Simulation summary

Formula & Space group & System & Functional & Remark & E_f [eV per atom] & experimental value \\
\hline
NaBi2 & Fd-3m & - & GGA-PBEsol & - & -0.1 & - \\
In3GaPSb3 & Pmm2 & - & SCAN & doubtful: it includes the strain energy of another functional's geometry & -0.2 & - \\
MgZnSe2 & P3m1 & - & GGA-PBE & - & -1.0 & - \\
CaSc2Sn2 & P4mm & - & GGA-PBEsol & - & -0.3 & - \\
HfZrTaN3 & P3m1 & - & SevenNet-0 (machine-learned potential) & - & -1.5 & - \\
HfNb3O8 & C2/m & - & SevenNet-l3i5 (machine-learned potential) & - & -2.6 & - \\
Ca3VCAs2 & P-6m2 & - & r²SCAN & - & -0.5 & - \\
CdPbSe2 & R-3m & - & GGA-PBEsol & - & -0.5 & - \\
BaSnF6 & R-3 & - & GGA-PBE & - & -3.1 & - \\
PtRuGeSi & Pmc2_1 & - & r²SCAN & doubtful: it includes the strain energy of another functional's geometry & -0.5 & - \\
Ce3ZrO8 & C2/m & - & GGA-PBEsol & - & -3.5 & - \\
Ag2GaAlS4 & I-4 & - & PET-OMAD-S (machine-learned potential) & - & -0.6 & - \\
La2FeAlO6 & Fm-3m & - & GGA-PBE & doubtful: it includes the strain energy of another functional's geometry & -2.9 & - \\
Ti2CoAl3 & Pmm2 & - & r²SCAN & doubtful: it includes the strain energy of another functional's geometry & -0.4 & - \\
CoPdGeSi & P21 & - & GGA-PBE & - & -0.3 & - \\
yttrium orthotantalate & Pmn2_1 & - & GGA-PBE & doubtful: it includes the strain energy of another functional's geometry & -3.2 & YTaO4 (M' monoclinic, P2/c): formation enthalpy = -2067 kJ/mol (powder, 298 K, oxide melt solution calorimetry with literature oxide enthalpies) \\
HgPBr & Cm & - & PBE+D4 & doubtful: it includes the strain energy of another functional's geometry & -0.1 & - \\
CuBiSbCl & P3m1 & - & PBE+D3(BJ) & - & -0.1 & - \\
WC-type NbN & P-6m2 & - & GGA-PBEsol & doubtful: it includes the strain energy of another functional's geometry & -1.4 & NbN (phase not stated): formation enthalpy = -237.7 kJ/mol (298 K) \\
TiNiCuGa & P4mm & - & GGA-PBE & - & -0.3 & - \\
GaAlAsSb & Pmm2 & - & PBE+D3 & - & -0.3 & - \\
MoSiC2 & P3m1 & P3m1-type order, 12% pairs of dissimilar atoms & GGA-PBEsol & doubtful: it includes the strain energy of another functional's geometry & 0.2 & - \\
HfSiO4 & P-3m1 & - & GGA-PBE & - & -2.9 & HfSiO4 (hafnon (zircon structure), I41/amd): formation enthalpy = -2050.6 kJ/mol (298 K, drop solution calorimetry) \\
TlGaTeSe & Ama2 & - & r²SCAN & doubtful: it includes the strain energy of another functional's geometry & -0.5 & - \\
strontium digallide & P6/mmm & - & GGA-PBEsol & - & -0.5 & - \\
Ga4N2PAs & Imm2 & - & LDA & - & 0.4 & - \\
lithium magnesium borate & C2/c & - & r2SCAN+rVV10 & - & -2.7 & - \\
γ-TiAl & P4/mmm & - & GGA-PBE & - & -0.4 & formation enthalpy = -72.7 kJ/mol \\
Sc3YIn2Ga3As9 & P31m & - & GGA-PBEsol & - & -0.5 & - \\
GaAlO3 & R32 & - & LDA & - & -2.9 & - \\
Ga3Al3N5P & P3m1 & - & PET-MAD-S 1.6 (machine-learned potential) & - & -0.9 & - \\
Na2PbNP & P4/mmm & - & RPBE+D3 & doubtful: it includes the strain energy of another functional's geometry & 0.3 & - \\